DFT results

Within LDA, Sb_Se (site 2 of 4) in Hf1 Mo1 Se4 in P-3m1 (dopant: Sb, 12.5%) is found to have a N(E) within ~0.4 eV of E$_F$ of 0.254 states/eV per atom.

Within PBE, Ge$_3$Sn in No. 156 is found to have a N(E) within ~0.4 eV of E$_F$ of 0.115 states/eV per atom.

GeSb$_2$Se$_4$ in No. 166 was studied in SCAN, where its N(E) within ~0.4 eV of E$_F$ equals 0.407 states/eV per atom.

Within PBEsol, carbon incorporated on the nitrogen sublattice (next to 4 Nb and 2 Ta) in TaNbN$_2$ in No. 25 (12.5% C) (remark: doubtful) is found to have a N(E) within ~0.4 eV of E$_F$ of 0.236 states/eV per atom.

Within LDA, TiTa$_2$Al$_9$ in No. 12 is found to have a N(E) within ~0.4 eV of E$_F$ of 0.263 states/eV per atom.

Within r2SCAN, the neutral cobalt vacancy in Fe$_3$Co$_2$Ni in No. 65 (24-atom cell) is found to have a N(E) within ~0.4 eV of E$_F$ of 0.657 states/eV per atom, a spin polarization near E$_F$ of -58.31 %, a total spin moment m$_s$ of the cell of 51.56 Bohr magnetons and a largest on-site spin moment of 3.095 Bohr magnetons.

L12 Pd$_3$Fe was studied in PBE, where its N(E) within ~0.4 eV of E$_F$ equals 1.035 states/eV per atom, its spin polarization near E$_F$ equals -46.88 % and its largest on-site spin moment equals 3.293 Bohr magnetons. Measurements on it find an ordered moment of 2.73 μB (ordered AuCu3 type, for Fe).

The neutral molybdenum vacancy (site 2 of 2) in WMoN$_2$ in No. 8 (24-atom cell) was studied in PBE, where its N(E) within ~0.4 eV of E$_F$ equals 0.436 states/eV per atom.